Calculated properties

According to PET-OMat-S (machine-learned potential), Au8CuAgIn2 in Pmma (2 + 2 superlattice) has a volume of 18.3 Å³ per atom. At the PBEsol level, Cu$_4$SnGeS$_6$ in No. 1 (2 + 2 superlattice) shows a volume of 18.8 Å³ per atom. At the PBEsol level, U$_2$SbAsSe$_2$ in No. 115 (1 + 1 superlattice) shows a net magnetic moment of 0.81 μB per atom. At the SCAN level, Sb$_3$TeS in No. 13 (2 + 2 superlattice) shows a density of states within about 0.4 eV of the Fermi level of 0.398 states/eV per atom. In experiments on MnTe (P63/mmc), the volume is 25.20 Å³/atom (diffraction). According to TM, MnTe in No. 225 (remark: not the ground state) has a volume of 22.9 Å³ per atom. According to HSE06, BaSrMg$_2$O$_8$ in No. 5 (2 + 2 superlattice) has a hole mass (harmonic mean over directions) of 2.244 m_e. At the MS0 level, Ga$_2$Bi$_2$SeS in No. 8 (1 + 1 superlattice) shows a mean electron effective mass of 0.27 electron masses. At the PBEsol level, CsSnI$_3$ in No. 160 (remark: doubtful: the k-mesh, or the interpolation on it, may be too coarse) shows a mean electron effective mass of 0.25 electron masses. When IrGe (Pnma) is measured, a = 5.605, b = 3.484, c = 6.296 Å (orthorhombic MnP-type, Pnma setting, single crystal X-ray diffraction, on the paper's own axes). According to r²SCAN, IrGe in No. 62 has a density of 14.05 g/cm³, a mean distance to the nearest neighbour of 2.480 Å, a lattice constant a of 5.564 Å, a lattice constant b of 3.591 Å, a lattice constant c of 6.266 Å and a mean distance from Ir to its 10 nearest neighbours of 2.722 Å. According to HSE06, CsRbCd2SbBi in Pmm2 (1 + 1 superlattice) has a theoretical band gap of 0.00 eV. According to PBEsol, Ti2Ge in I4/mcm (remark: doubtful: the average over energy may be far from the value at the Fermi level itself, and can even change the other way) has a density of states within about 0.4 eV of the Fermi level of 0.661 states/eV per atom. At the PBEsol level, PdNi3 in P63/mmc shows a volume of 11.5 Å³ per atom.